formula & symmetry & method & atomic volume [Å³ per atom] & experiment \\
\hline
tetragonal AgGaS2 & - & HSE06 & 21.8 & volume = 21.15 Å³/atom (diffraction) \\
HfTa3C2 & P3m1 & r2SCAN & 14.3 & - \\